Computed values

tetragonal Ba2AlSbO6 (space group P4/mmm) / r²SCAN+D3(BJ)-ATM / GH 113.2 GPa / Hill-averaged Young's modulus 274.7 GPa / second-order elastic constant C11 305.1 GPa / second-order elastic constant C12 105.1 GPa / second-order elastic constant C13 102.8 GPa
trigonal FeVAs2 (space group P-3m1) / PET-OMat-S (machine-learned potential) / GH 55.31 GPa / Hill-averaged Young's modulus 144.8 GPa / second-order elastic constant C11 155.7 GPa / second-order elastic constant C12 91.36 GPa / second-order elastic constant C13 122.9 GPa / second-order elastic constant C33 181.0 GPa
Nb6CN5 (space group P2/m) / PET-OMat-S (machine-learned potential) / GH 102.7 GPa / Hill-averaged Young's modulus 274.4 GPa
rhombohedral YScGa2N4 (space group R-3m) / PET-MAD-S 1.6 (machine-learned potential) / GH 106.0 GPa / Hill-averaged Young's modulus 270.9 GPa / second-order elastic constant C11 375.1 GPa / second-order elastic constant C12 143.8 GPa / second-order elastic constant C13 90.50 GPa / second-order elastic constant C33 426.3 GPa
wurtzite GaAs (space group P63mc) / PET-OMat-S (machine-learned potential) / GH 37.88 GPa / Hill-averaged Young's modulus 93.28 GPa / relative energy vs. the sphalerite-type polymorph 3.94 meV/atom / ν_VRH 0.231 / empirically estimated Vickers hardness 5.720 GPa / vL (polycrystal) 4.635 km s⁻¹ [experiment: GaAs (F-43m): shear modulus = 46.6 GPa, Young's modulus = 117 GPa, Poisson's ratio = 0.24, Knoop hardness = 7.5 GPa, longitudinal speed of sound = 5.24 km/s]
triclinic AsNbO4 (space group P-1) / DFT (PBEsol) / GH 38.32 GPa / Hill-averaged Young's modulus 88.55 GPa / ν_VRH 0.155 / vL (polycrystal) 4.434 km s⁻¹ / S-wave velocity of the polycrystalline material 2.832 km s⁻¹
trigonal ordered Hg0.5Zn0.5Se (space group P3m1) / DFT (PBEsol) / GH 18.73 GPa / Hill-averaged Young's modulus 50.52 GPa / second-order elastic constant C11 77.03 GPa / second-order elastic constant C12 44.00 GPa / second-order elastic constant C13 38.94 GPa / second-order elastic constant C33 106.4 GPa
trigonal ordered Mg0.5Hg0.5O (space group P3m1) / MACE-MPA-0 (machine-learned potential) / GH 19.64 GPa / Hill-averaged Young's modulus 54.66 GPa / second-order elastic constant C11 109.4 GPa / second-order elastic constant C12 61.95 GPa / second-order elastic constant C13 60.43 GPa / second-order elastic constant C33 192.9 GPa
orthorhombic Ga3PAsSb (space group Imm2) / DFT (PBEsol) / GH 40.25 GPa / Hill-averaged Young's modulus 100.5 GPa / ν_VRH 0.248 / empirically estimated Vickers hardness 6.077 GPa / vL (polycrystal) 4.841 km s⁻¹
tetragonal Sr2MnCoO6 (space group P4/mmm) / PET-OMat-S (machine-learned potential) / GH 69.26 GPa / Hill-averaged Young's modulus 174.7 GPa / second-order elastic constant C11 191.4 GPa / second-order elastic constant C12 90.74 GPa / second-order elastic constant C13 89.61 GPa / second-order elastic constant C33 175.8 GPa
tetragonal AlNb (space group P4/mmm), on the lattice of AlMn / PET-OMat-S (machine-learned potential) / GH 109.6 GPa / Hill-averaged Young's modulus 297.3 GPa / second-order elastic constant C11 508.2 GPa / second-order elastic constant C12 271.0 GPa / second-order elastic constant C13 277.6 GPa / second-order elastic constant C33 434.2 GPa
monoclinic Ge2N2O (space group C2/m) / MACE-MPA-0 (machine-learned potential) / GH 99.86 GPa / Hill-averaged Young's modulus 250.1 GPa / energy difference ΔE with respect to the Cmc21 phase 131.3 meV/atom
monoclinic HfTiV2Si4 (space group Pm) / PET-OMat-S (machine-learned potential) / GH 92.79 GPa / Hill-averaged Young's modulus 232.1 GPa / ν_VRH 0.251 / vL (polycrystal) 6.686 km s⁻¹ / S-wave velocity of the polycrystalline material 3.856 km s⁻¹ / Debye temperature derived from elastic moduli 520.9 K
cubic Na3CuI4 (space group P-43m) / r2SCAN meta-GGA / GH 2.86 GPa / Hill-averaged Young's modulus 8.10 GPa / second-order elastic constant C11 18.68 GPa / second-order elastic constant C12 14.44 GPa / second-order elastic constant C44 3.50 GPa
zinc-blende ZnO / DFT-LDA / GH 42.38 GPa / Hill-averaged Young's modulus 117.0 GPa / second-order elastic constant C11 190.2 GPa / second-order elastic constant C12 149.3 GPa / second-order elastic constant C44 68.67 GPa [experiment: ZnO (P63mc): Young's modulus = 127 GPa; ZnO (wurtzite, P63mc): shear modulus = 44 GPa (ceramic)]
monoclinic NbVW2 (space group C2/m) / DFT (PBE) / GH 72.19 GPa / Hill-averaged Young's modulus 196.6 GPa / largest normal-mode wavenumber at the simulation cell's Brillouin-zone center 276.4 cm-1 / energy relative to the P2/m ordering with 50% unlike pairs -2.780 meV/atom / ν_VRH 0.362 / vL (polycrystal) 4.993 km s⁻¹
trigonal magnesium silicon nitride (MgSiN2) (space group P3m1) / PET-OMat-S+D3(BJ) (machine-learned potential) / GH 87.22 GPa / Hill-averaged Young's modulus 220.7 GPa / second-order elastic constant C11 293.4 GPa / second-order elastic constant C12 104.5 GPa / second-order elastic constant C13 69.42 GPa / second-order elastic constant C33 337.8 GPa [experiment: MgSiN2 (Pna21): shear modulus = 113 GPa (powder), Young's modulus = 281 GPa (powder)]
orthorhombic ruthenium diselenide (RuSe2) (space group Pnnm) / PET-OMat-S+D3(BJ) (machine-learned potential) / GH 80.71 GPa / Hill-averaged Young's modulus 203.9 GPa
cubic antiperovskite Sr3NP / MACE-MPA-0 (machine-learned potential) / GH 23.92 GPa / Hill-averaged Young's modulus 59.92 GPa / second-order elastic constant C11 77.57 GPa / second-order elastic constant C12 21.65 GPa / second-order elastic constant C44 21.56 GPa / ν_VRH 0.252
MgCu2-type lanthanum dialuminide / CHGNet 0.3.0 (machine-learned potential) / GH 11.81 GPa / Hill-averaged Young's modulus 33.35 GPa / second-order elastic constant C11 83.14 GPa / second-order elastic constant C12 52.59 GPa / second-order elastic constant C44 9.94 GPa / ν_VRH 0.411 [experiment: C11 = 144 GPa]
orthorhombic VWN2 (space group Pmm2) / SevenNet-l3i5 (machine-learned potential) / GH 97.35 GPa / Hill-averaged Young's modulus 268.3 GPa
cubic calcium titanium oxide (CaTiO3) (space group Pm-3m), on the lattice of SrTiO3 / PW91 / GH 97.17 GPa / Hill-averaged Young's modulus 239.4 GPa / second-order elastic constant C11 285.8 GPa / second-order elastic constant C12 80.49 GPa / second-order elastic constant C44 93.68 GPa [experiment: unstrained CaTiO3 (Pnma): shear modulus = 105.5 GPa (polycrystal, pulse-echo ultrasonics)]
YAl2 (space group Fd-3m) / MACE-MPA-0 (machine-learned potential) / GH 55.03 GPa / Hill-averaged Young's modulus 131.0 GPa / second-order elastic constant C11 150.3 GPa / second-order elastic constant C12 30.73 GPa / second-order elastic constant C44 52.07 GPa / ν_VRH 0.191 [experiment: C11 = 171 GPa]
tetragonal HfCoPtSi2 (space group I-4m2) / SevenNet-0 (machine-learned potential) / GH 37.17 GPa / Hill-averaged Young's modulus 105.5 GPa / second-order elastic constant C11 242.7 GPa / second-order elastic constant C12 198.1 GPa / second-order elastic constant C13 192.9 GPa / second-order elastic constant C33 322.7 GPa
trigonal copper(I) gallium oxide (CuGaO2) (space group P3m1) / MACE-MPA-0 (machine-learned potential) / GH 15.88 GPa / Hill-averaged Young's modulus 41.97 GPa / second-order elastic constant C11 100.8 GPa / second-order elastic constant C12 56.00 GPa / second-order elastic constant C13 15.16 GPa / second-order elastic constant C33 39.26 GPa
hexagonal W5Mo2N7 (space group P-6m2) / PET-OMat-S (machine-learned potential) / GH 133.3 GPa / Hill-averaged Young's modulus 355.4 GPa / second-order elastic constant C11 588.7 GPa / second-order elastic constant C12 211.5 GPa / second-order elastic constant C13 257.7 GPa / second-order elastic constant C33 560.3 GPa
monoclinic ScB3O6 (space group C2) / MACE-MPA-0 (machine-learned potential) / GH 23.69 GPa / Hill-averaged Young's modulus 65.39 GPa
cubic Li3SbTe4 (space group P-43m) / MACE-MPA-0+D3(BJ) (machine-learned potential) / GH 2.53 GPa / Hill-averaged Young's modulus 6.16 GPa / second-order elastic constant C11 10.84 GPa / second-order elastic constant C12 0.02 GPa / second-order elastic constant C44 1.44 GPa / ν_VRH 0.217
trigonal ordered Sn0.2Si0.8C (space group P3m1) / PET-OMat-S (machine-learned potential) / GH 150.3 GPa / Hill-averaged Young's modulus 352.3 GPa / second-order elastic constant C11 388.1 GPa / second-order elastic constant C12 81.50 GPa / second-order elastic constant C13 51.34 GPa / second-order elastic constant C33 468.4 GPa
2H-WS2 (space group P63/mmc) / DFT-LDA / GH 55.98 GPa / Hill-averaged Young's modulus 133.9 GPa / second-order elastic constant C11 267.2 GPa / second-order elastic constant C12 58.12 GPa / second-order elastic constant C13 15.66 GPa [experiment: WS2 (P63/mmc): Young's modulus = 302.4 GPa (monolayer)]
c-boron nitride / DFT (PBE) / GH 381.6 GPa / Hill-averaged Young's modulus 852.7 GPa / second-order elastic constant C11 779.5 GPa / second-order elastic constant C12 167.5 GPa / second-order elastic constant C44 442.2 GPa [experiment: shear modulus = 405 GPa (cubic, polycrystal, 298 K), Young's modulus = 862 GPa (cubic, 298 K), C11 = 820 GPa, C12 = 190 GPa (cubic, 298 K), C44 = 480 GPa]
monoclinic SnSi5C6 (space group Cm) / PET-OMAD-S+D3(BJ) (machine-learned potential) / GH 145.6 GPa / Hill-averaged Young's modulus 352.7 GPa